C1 Ge4 Si3 [Pm]; MACE-MPA-0 (machine-learned potential); volume per atom: 18.9 Å³/atom
hexagonal potassium bismuthide [P63/mmc]; DFT (LDA); volume per atom: 41.0 Å³/atom [measured: volume = 45.17 Å³/atom (diffraction)]
Cs1 F6 Ge2 Rb1 [Pm]; WC; volume per atom: 21.1 Å³/atom
Au2 Ba1 Si2 [I4/mmm]; DFT-PBEsol; volume per atom: 20.6 Å³/atom
Ag3 Mg4 Pt1 Sb4 [P-43m]; LAK; volume per atom: 23.5 Å³/atom
Br4 Hg1 Pb1 Tl2 [C2/m], -2.25% equibiaxial strain in (010); DFT (r2SCAN); volume per atom: 33.8 Å³/atom
SbNS2Cl6 [Immm]; PET-OMat-S+D3(BJ) (machine-learned potential); volume per atom: 25.4 Å³/atom [measured: volume = 26.22 Å³/atom (diffraction)]
Hf3Sc3Ru4Ga2 [I4/mmm]; HSE12s; volume per atom: 17.2 Å³/atom
TaNbSSe3 [P3m1]; HSE06+D3(BJ); volume per atom: 20.0 Å³/atom
Cu2 Pt1 Ti1 [Cmmm]; DFT-PBEsol; volume per atom: 13.4 Å³/atom
Mo1 Nb1 Si4 [C2/m], at 6 GPa; hybrid DFT (HSE06); volume per atom: 13.5 Å³/atom
Al1 Cs2 Sc1 Te4 [C2]; r2SCAN+D3(BJ)-ATM; volume per atom: 42.3 Å³/atom